Computed values

Experiment gives SrAg2Ge2 (I4/mmm) a volume of 21.49 Å³/atom (diffraction). Within PBEsol, SrAg2Ge2 [I4/mmm] is found to have a volume per atom of 21 Å³/atom. In the lab, unstrained ZrC (Fm-3m) shows a volume of 12.98 Å³/atom (298 K, diffraction). Within PBEsol, rock-salt ZrC [Fm-3m] ((001) biaxial strain, ε = +3%) is found to have a volume per atom of 13 Å³/atom. Experimentally, YTl (Pm-3m) has a volume of 26.39 Å³/atom (diffraction). Within optB88-vdW, intermetallic YTl [R-3m] is found to have a volume per atom of 27 Å³/atom. half-Heusler ScNiSb [F-43m] (under uniaxial strain of +1.2% in the [001] direction) was studied in WC, where its volume per atom equals 18 Å³/atom.